Computed values

Within DFT-HSE06, Li3YSc2S3Te3 [P31m] ((10-10) biaxial strain, ε = -1.6%) is found to have a lattice constant c of 6.780 Å, a density of 3.894 g/cm³, a mean distance to the nearest neighbour of 2.501 Å, a shortest distance from S to its first shell of neighbours of 2.349 Å, a longest distance from S to its first shell of neighbours of 2.718 Å and a strain normal to the (10-10) plane of 1.023 %. Within rev-vdW-DF2, NiAu2CuSn2 intermetallic [Immm] is found to have a volume of 17.8 Å³/atom. Within HSEsol, the nickel palladium gold antimonide NiPdAu2Sb8 [I4/mmm] is found to have a theoretical band gap of 0.00 eV. Al6PAs2Sb3 [P3m1] was studied in DFT-r2SCAN (remark: without LO-TO splitting), where its top optical phonon equals 432 cm-1. the rhodium tantalum oxide RhTaO4 [I41md] was studied in PBEsol+DMFT (remark: doubtful: differences from other cells or methods may come from unequal k-meshes, smearings or other settings), where its largest instantaneous moment of a d shell equals 1.050 μB. Si [Ia-3] (+1.2% uniaxial strain along [111]) was studied in DFT-r2SCAN (remark: without LO-TO splitting), where its top optical phonon equals 452 cm-1. In experiments on unstrained Si (diamond cubic, Fd-3m), the highest zone-centre phonon is 520 cm⁻¹ (single crystal, micro-Raman). Within DFT-PBEsol, Hg2GeSiAs4 [I-4] (-1% uniaxial strain along [001]) is found to have a volume of 24.4 Å³/atom. Within DFT-PBEsol, the zinc molybdenum oxide ZnMoO4 [I41/a] (at 4 GPa) is found to have a theoretical smallest direct gap of 1.628 eV. As measured, ZnMoO4 (wolframite, P2/c) at ambient pressure has a band gap of 3.22 eV. Sb2Se2Te [R-3m] was studied in vdW-DF3-opt1, where its lowest optical phonon at the zone centre (negative if imaginary) equals 56.04 cm⁻¹. Tl2HSBr [P21/m] (-1% axial strain in the [100] direction) was studied in DFT-HSE06, where its theoretical band gap equals 2.43 eV. In4Sn intermetallic [C2/m] was studied in DFT-HSE06, where its density of states within about 0.2 eV of the Fermi level equals 0.419 states/eV per atom. TaPt2 intermetallic [Immm] ([100], [010] shear strain component = +2.4%) was studied in DFT-r2SCAN, where its density of states within about 0.2 eV of the Fermi level equals 0.499 states/eV per atom, its mean Fermi velocity equals 6.325 10⁵ m/s, its energy relative to the unstrained cell equals 4.380 meV/atom and its shear stress equals 3.714 GPa. Within HSE06+D3, YFI2 [P63/mmc] (under biaxial strain of +3% in the (11-20) plane, other dimensions fixed) is found to have a mean distance to the nearest neighbour of 2.771 Å, a shortest distance from F to its first shell of neighbours of 2.354 Å and a longest distance from F to its first shell of neighbours of 2.454 Å. Within SCAN+rVV10, YZrPSe [R3m] is found to have an energy of formation of -1.73 eV/atom. Within DFT-PBEsol, MgYPdAg intermetallic [F-43m] (remark: without LO-TO splitting) is found to have a top optical phonon of 222 cm-1. Within MACE-MPA-0 (machine-learned potential), ordered Ge0.125Si0.875 [P-43m] (+1.2% axial strain in the [111] direction) is found to have an energy relative to the unstrained cell of 1.395 meV/atom and a uniaxial stress, positive in tension of 1.786 GPa. TiSiTa2C4 [P2/m] was studied in PET-MAD-S 1.6 (machine-learned potential), where its energy of formation equals -0.35 eV/atom. the cadmium tin oxide Cd2SnO4 [Pbam] ((100) biaxial strain, ε = -1.2%) was studied in DFT-HSE06, where its theoretical smallest direct gap equals 2.159 eV, its energy relative to the unstrained cell equals 2.861 meV/atom and its mean in-plane stress, positive in tension equals -3.062 GPa. the tantalum phosphide TaP [I41md] (-2.4% axial strain in the [001] direction) was studied in DFT-r2SCAN (remark: without LO-TO splitting), where its top optical phonon equals 420 cm-1. In experiments on unstrained TaP (I41md), the highest zone-centre phonon is 411 cm⁻¹ (single crystal, Raman at room temperature). Within DFT-r2SCAN, the bismuth tungsten oxide Bi2WO6 [Aea2] (at 6 GPa) (remark: doubtful: two programs disagree under PBEsol) is found to have a shortest distance from W to its first shell of neighbours of 1.798 Å. Within DFT-HSE06, ordered ScTe1.75Se0.25 [Cm] is found to have a theoretical band gap of 0.00 eV. Within DFT-HSE06, the manganese mercury sulfide Mn5Hg3S8 [P3m1] (remark: not the ground state) is found to have a net moment of 1.56 μB/atom. Ti2W2Ru intermetallic [I4/mmm] was studied in PET-OMat-S (machine-learned potential), where its volume equals 15.5 Å³/atom. Within B3LYP, Cu2SiS3 [Cmc21] (-2% uniaxial strain along [100]) is found to have a theoretical smallest direct gap of 2.937 eV, an energy relative to the unstrained cell of 2.268 meV/atom and a uniaxial stress, positive in tension of -1.946 GPa. Experiment gives unstrained Cu2SiS3 (Cc) a band gap of 2.56 eV (powder). Within DFT-r2SCAN, the platinum gallium silicide Pt2GaSi [P4/mmm] is found to have a volume of 14.6 Å³/atom. the calcium oxide CaO2 [Immm] was studied in DFT-HSE06, where its theoretical band gap equals 4.06 eV. Within LDA (VWN), FeCoTe2 [P-3m1] is found to have a density of states within about 0.4 eV of the Fermi level of 1.111 states/eV per atom. AgGa2AsSe2 [I-4m2] was studied in DFT-r2SCAN, where its lattice constant a equals 3.985 Å, its lattice constant c equals 18.30 Å, its density equals 5.488 g/cm³ and its mean distance to the nearest neighbour equals 2.478 Å. RbGeSbI6 [P312] was studied in r2SCAN+SOC, where its energy of formation equals -0.79 eV/atom. In2AlN2P [P3m1] was studied in DFT-HSE06 (remark: doubtful: it includes the strain energy of another functional's geometry), where its energy of formation equals -0.24 eV/atom. Within PET-OMat-S (machine-learned potential), Sn4Ge7C [P3m1] is found to have a lowest optical phonon at the zone centre (negative if imaginary) of 23.95 cm⁻¹. Within DFT (LDA), the rubidium gold chloride Rb2AuCl [Cmcm] is found to have a theoretical band gap of 0.44 eV.